DFT results

* Sn2NbSiS6 (P1): r²SCAN+rVV10 ΔH_f -0.8 eV/atom
* Fe2ScSbS5 (P2_1/m): HSE06+D3 calculated direct band gap 1.68 eV, density 3.83 g/cm³
* ScMo (P4/nmm): r²SCAN average volume per atom 20 Å^3/atom
* Hf2SnO2 (I4/mmm): r²SCAN calculated energy band gap 0.0 eV
* MnZn2Ga2P4 (P3m1): r²SCAN+rVV10 maximum local moment m_max 3.75 Bohr magnetons, spontaneous magnetization 0.00 T, energy gain of the FM state over the most stable alternative spin configuration -264 meV per magnetic atom
* cubic perovskite BaCoO3, double counting: following, bands: pbesol, kelvin: 600: PBEsol+DMFT at 600 K share of the density of states projected onto magnetic ions at the poorer gap edge in dynamical mean-field theory (0 if there is no gap or a wide band sets it) 0.00 %
* hexagonal Bi2Ge2Te5 (P-3m1): G₀W₀@HSE06 with spin-orbit coupling E_inv (G0W0, negative for inverted bands) 0.26 eV, classification margin from one-shot GW 0.26 eV
* CoHf2O5 (Cmc2_1): r²SCAN+U maximum local moment m_max 2.56 Bohr magnetons, spontaneous magnetization 0.00 T, energy gain of the FM state over the most stable alternative spin configuration -17 meV per magnetic atom
* Ti4CuO2 (Cmcm): r²SCAN ΔH_f -1.7 eV/atom
* Mg3HfO5 (P2/c), NM calculation: r²SCAN calculated direct band gap 4.47 eV
* TiTa2AgZnSn2Ge (Cm), NM calculation: r²SCAN average volume per atom 19 Å^3/atom
* Ta20Os7Au3 (Amm2): r²SCAN density 18.14 g/cm³, energy relative to competing phases 36 meV/atom, E_coh 7.84 eV/atom, total DOS at the Fermi energy 0.65 per eV per atom
* Zr3O(0001) surface (R-3): r²SCAN E_vac − E_F 3.7 eV
* NiCoSe4 (P2/m): r²SCAN compression modulus 87 GPa
* NiCoIr2O6 (Pmn2_1): r²SCAN+U ΔH_f -1.1 eV/atom
* BaYNiO4 (P21/m): r²SCAN+U ΔH_f -2.6 eV/atom
* CuGaCl4 (I-4): HSE calculated direct band gap 3.89 eV
* NiIr2O5 (Cmc2_1): r²SCAN+U magnetization M 0.0 μ_B/atom
* Na2OsF7 (Pnma): r²SCAN (remark: the magnetic order is undecided) maximum local moment m_max 1.41 Bohr magnetons, spontaneous magnetization 0.00 T, energy gain of the FM state over the most stable alternative spin configuration -1 meV per magnetic atom
* Mg7Zn2Fe21O39N (P1): HSE calculated energy band gap 2.0 eV
* rock-salt ZnS (Fm-3m), NM calculation: r²SCAN+rVV10 average volume per atom 16 Å^3/atom; vs experimental value: ZnS (8-layer polytype, P63mc): volume 19.71 Å³/atom (diffraction)
* CeTaN3 (Pnma): r²SCANh magnetization M 0.0 μ_B/atom
* FeGa (P63/mmc): the learned potential PET-OMATPES, at its own relaxed structure and not DFT's volume V after geometry optimisation with a machine-learned force field 14.88 Å^3/atom, formation energy ΔE_f with structures relaxed and evaluated by a machine-learned interatomic potential -0.038 eV/atom, ΔE_MLIP vs. competing phases (all phases MLIP-relaxed) 82 meV/atom; vs experimental value: FeGa (R-3m): volume 13.33 Å³/atom (diffraction)
* W3Al (Pm-3n): r²SCAN density 15.66 g/cm³, energy relative to competing phases -13 meV/atom, E_coh 6.97 eV/atom, total DOS at the Fermi energy 0.39 per eV per atom